First-principles data

formula & symmetry & case & experimental value & functional & remark & computed band gap Eg [eV] \\
\hline
BaFe2S4(100) slab & I4/m, tetragonal & 7.3 Å slab & - & DFT (PBE) & doubtful & 0.00 \\
PbS & - & (110) slab, around 8 Å in thickness & - & hybrid DFT (HSE06) & - & 1.94 \\
cubic BAs & F-43m & (110) surface, 20.4 Å film & BAs (cubic, F-43m): band gap = 2.1 eV (single crystal, (110) face, approximate, interior of cleaved surface, p-type, possible tip-induced band bending, scanning tunnelling spectroscopy) & HSE06@PBE & - & 1.07 \\
rock-salt PbSe & - & - & band gap = 0.26 eV (halite, 298 K) & WC & - & 0.34 \\
zinc-blende MgTe & - & - & band gap = 3.5 eV (quoted in the Experimental column of Table 1) & GLLB-SC & - & 4.38 \\
TiO2 & Pnma, orthorhombic & - & TiO2 (anatase, I41/amd): band gap = 3.2 eV (bulk) & DFT (PBE) & - & 2.98 \\
PtPdGe & P-62m, hexagonal & - & - & MS2 & - & 0.00 \\
α-WP2(100) slab & - & 3.7 Å slab & bulk WP2 (Cmc21): band gap = 0 eV (a metal, no gap) & PW91 & - & 0.00 \\
Hf2SSe2Te & Pm & - & - & DFT (r2SCAN) & - & 0.00 \\
Pb2SSe & R-3m, rhombohedral & - & PbS0.5Se0.5 (alloy, Fm-3m): band gap = 0.33 eV (300 K) & HSE06@PBE & - & 0.59 \\
MnP-type PdSi(001) slab & - & 15.2 Å slab & bulk PdSi (B31, Pnma): band gap = 0 eV (a metal, no gap) & DFT (PBEsol) & - & 0.00 \\
CuPt-ordered GaAlAs2 & R3m & (11-20) surface, 18.0 Å film & - & HSE06@PBE & - & 1.50 \\